DFT results

Within HSE06, ZnIn2SiP4 (space group I-42m) is found to have a density of 4.169 g/cm³, a mean distance to the nearest neighbour of 2.354 Å, a lattice constant a of 5.646 Å, a lattice constant c of 11.17 Å and a mean distance from the In site to its 4 nearest neighbours of 2.529 Å. Hf4C3N (space group P4/mmm) was studied in r2SCAN, where its density of states within about 0.2 eV of the Fermi level equals 0.165 states/eV per atom. Within r²SCAN+D3(BJ), RbBC (space group P63/mmc) is found to have a volume of 12.7 Å³ per atom. Within BEEF-vdW, Cr3Co4Zn (space group R-3m) is found to have a net moment of 1.01 μB per atom. MoP2 (space group C2/m) (+1.5% biaxial strain parallel to (001)) was studied in HISS, where its volume equals 14.4 Å³ per atom. Within WC, BaSeBr (space group Immm) (on the lattice of BaSBr) is found to have a calculated band gap of 1.56 eV. Rb2CdGeS4 (space group I-4) was studied in HSE06, where its elastic Debye temperature equals 174.1 K. Within r²SCAN+D3(BJ), SO3 (space group P21/c) (+1.5% biaxial strain parallel to (001)) is found to have a lowest optical phonon at the zone centre (negative if imaginary) of 45.70 cm⁻¹. Cu2ZnHfSe4 (space group I-42m) was studied in MACE-MPA-0 (machine-learned potential), where its volume equals 23.7 Å³ per atom. SO2Cl2 (space group Fdd2) (at p = 4 GPa) was studied in r²SCAN+D3(BJ), where its calculated band gap equals 4.39 eV. BaPtSn3 (space group I4mm) was studied in r²SCAN+rVV10, where its energy of formation equals -0.77 eV per atom. Zn3Ge (space group Pm-3m) (fixed Cu3Ge cell) was studied in WC, where its density of states within about 0.2 eV of the Fermi level equals 0.259 states/eV per atom and its mean Fermi velocity equals 14.36 10⁵ m/s. Within r2SCAN, Ni3MgC (space group Pm-3m) (remark: doubtful: the cells may be in different spin or electronic states, so their differences needn't come from the stated change) is found to have a density of states within about 0.4 eV of the Fermi level of 0.708 states/eV per atom. ordered Si0.5Sn0.5 (space group Fmmm) was studied in HSE06, where its calculated band gap equals 0.00 eV. MgInGa4S8 (space group F-43m) was studied in PBEsol, where its Poisson's ratio (Hill average) equals 0.399. Within r²SCAN+rVV10+SOC, MoVS4 (space group P-6m2) is found to have a density of states within about 0.2 eV of the Fermi level of 0.153 states/eV per atom, a largest spin moment on one atom of 0.998 μB and a largest orbital moment on one atom, in size of 0.006 μB. Within HSE06, Ba3MoO6 (space group C2/m) (+2% biaxial strain parallel to (010)) is found to have a calculated smallest direct gap of 3.628 eV. MgLaAgSi2 (space group I-4m2) was studied in PBEsol (remark: without LO-TO splitting), where its top optical phonon equals 424 cm⁻¹. Within r2SCAN, Nb5Fe (space group Cmmm) (on the lattice of V5Fe) is found to have a mean distance to the nearest neighbour of 2.499 Å and a mean distance from the Nb site to its first shell of neighbours of 2.681 Å. SrMgScPt2 (space group I-4m2) (on the lattice of SrMgTiPt2) was studied in r2SCAN, where its density of states within about 0.2 eV of the Fermi level equals 0.435 states/eV per atom. SrAg2GaSn (space group I4mm) (fixed SrAg2GaGe cell) was studied in r2SCAN, where its mean distance to the nearest neighbour equals 2.733 Å and its mean distance from the Sn site to its 5 nearest neighbours equals 2.684 Å. Within r2SCAN, Cu2CdTiS4 (space group I-42m) is found to have a volume of 20.1 Å³ per atom. Within SevenNet-0 (machine-learned potential), SrSnO3 (space group R-3c) is found to have an energy of formation of -2.26 eV per atom. Within r²SCAN+rVV10, BaCu2GeSe4 (space group I222) (+1.5% biaxial strain in the (001) plane, other dimensions held) is found to have a calculated smallest direct gap of 0.379 eV. Experiment gives unstrained BaCu2GeSe4 (P3121) a band gap of 1.88 eV (powder).